We ran PBE0@PBE on Ba$_2$ZrGeO$_6$ (Amm2) (on the lattice of Pb2ZrGeO6) and found that its theoretical band gap is 5.23 eV.

We ran HSE06@PBE on W2S3Se (P-3m1) (P-3m1 order with 20% unlike pairs) and found that its theoretical band gap is 1.15 eV.

When LiIn (R-3m) is calculated with PBE+D3(BJ), the theoretical band gap is 0.00 eV.

When TiWO$_5$ (I4mm) (at 3 GPa) is calculated with HSE, the theoretical band gap is 2.06 eV.

We ran PBE0@PBE on GeSi$_3$ (P3m1) (-0.8% uniaxial strain along [0001]) and found that its theoretical band gap is 1.55 eV.

We ran r²SCAN on indium oxide (In$_2$O$_3$) (R$\bar{3}$) and found that its theoretical band gap is 1.78 eV. Measurements on In2O3 (cubic, Ia-3) find a band gap of 2.8 eV (direct).

We ran rSCAN on a sheet of Sb$_4$Se$_3$Te$_3$ (+3% biaxial strain in its plane) and found that its theoretical band gap is 0.25 eV.

When PdAuSn$_8$ (C222) is calculated with AM05, the theoretical band gap is 0.00 eV.

When In$_5$AlN$_6$ (Cm) (+0.75% uniaxial strain along [100]) is calculated with PBE0@PBE (remark: doubtful: the smearing may have much effect on the result), the theoretical band gap is 1.65 eV.

We ran LDA on orthorhombic tridymite (silica) (C222$_1$) and found that its theoretical band gap is 5.81 eV. When SiO2 (quartz, P3121) is measured, the band gap is 9.0 eV (approximate).

We ran GLLB-SC on GaAl$_3$N$_4$ (P3m1) and found that its theoretical band gap is 5.04 eV. Measurements on Al0.75Ga0.25N (alloy, wurtzite, P63mc) find a band gap of 5.25 eV (film, 300 K, deep-UV photoluminescence).

We ran GW (G₀W₀@PBEsol) on cubic barium stannate and found that its theoretical band gap is 2.09 eV. In experiments on BaSnO3 (Pm-3m), the band gap is 3.0 eV (perovskite, approximate).

We ran GGA-PBE on PbSi$_5$C$_5$Sn (Cm) (on the lattice of GeSi5C5Sn) and found that its theoretical band gap is 0.00 eV.

We ran GGA-PBE on MgLa$_2$WO$_6$ (R$\bar{3}$) (+3.6% biaxial strain in the (11-20) plane, other dimensions held) (remark: doubtful: the gap is so narrow that the bands may be crossed or inverted) and found that its theoretical band gap is 0.02 eV.

We ran SCAN on In$_3$ScO$_6$ (R3) and found that its theoretical band gap is 2.50 eV.

When BaSrMg4Bi4 (P-3m1) is calculated with HSE06@PBE, the theoretical band gap is 1.00 eV.

When W$_2$Mo$_2$S$_3$Te$_5$ (Pm) (+0.75% uniaxial strain along [100]) is calculated with r²SCAN, the theoretical band gap is 0.68 eV.

We ran HSE on Ga$_2$TeS (Fmmm) (at 4.5 GPa) and found that its theoretical band gap is 0.00 eV.

When rock-salt rubidium chloride (Fm$\bar{3}$m) (at 1 GPa) is calculated with GW (G₀W₀@PBE), the theoretical band gap is 7.97 eV. Measurements on RbCl (rocksalt, Fm-3m) at ambient pressure find a band gap of 8.2 eV (80 K, direct, Γ15(3/2)-Γ1 interband threshold, optical absorption).

We ran GGA-PBEsol on ZnHgSTe (R3m) (on the lattice of CdHgSTe) and found that its theoretical band gap is 0.00 eV.

We ran GGA-PBE on HfZrTi2S8 (Cmm2) (+2% biaxial strain in the (001) plane, other dimensions held) and found that its theoretical band gap is 0.31 eV.

When AuZnP$_3$ (C2/m) (+1.5% uniaxial strain along [100]) is calculated with GGA-PBE, the theoretical band gap is 0.00 eV.

We ran HSE on CaAl$_2$HfO$_6$ (R32) and found that its theoretical band gap is 5.45 eV.

When Sr$_2$HfPbO$_6$ (P4/mmm) (at 6 GPa) is calculated with HSE06@PBE, the theoretical band gap is 3.76 eV.

We ran GGA-PBEsol on Li$_2$AgCl$_3$ (Immm) (+2.4% biaxial strain in the (100) plane) and found that its theoretical band gap is 2.51 eV.

When BaAl2HfO6 (P21/m) is calculated with HSE03, the theoretical band gap is 3.54 eV.

When In$_3$ScAl$_2$N$_6$ (P31m) (on the lattice of Ga3ScAl2N6) is calculated with GW (G₀W₀@PBE), the theoretical band gap is 2.89 eV.

When CuAu-ordered Ga$_2$SbAs (+2.25% shear strain between [110] and [001]) is calculated with rSCAN, the theoretical band gap is 0.00 eV. In experiments on unstrained GaAs0.5Sb0.5 (alloy, F-43m), the band gap is 0.81 eV.

We ran HSE06@PBE on 6H-cadmium iodide (P$\bar{3}$m1) (+3% biaxial strain in the (0001) plane, other dimensions held) and found that its theoretical band gap is 3.06 eV. When unstrained CdI2 (phase not stated) is measured, the band gap is 3.5 eV.

We ran r²SCAN on LaZn$_3$B (Pm$\bar{3}$m) (at 4 GPa) and found that its theoretical band gap is 0.00 eV.

When BiIn3O6 (R3) (+2.4% biaxial strain in the (11-20) plane) is calculated with HSE06@PBE, the theoretical band gap is 2.63 eV.

When ordered Ba0.5Sr0.5HfO3 (P4/mmm) (-1.2% uniaxial strain along [001]) is calculated with rev-vdW-DF2, the theoretical band gap is 3.63 eV.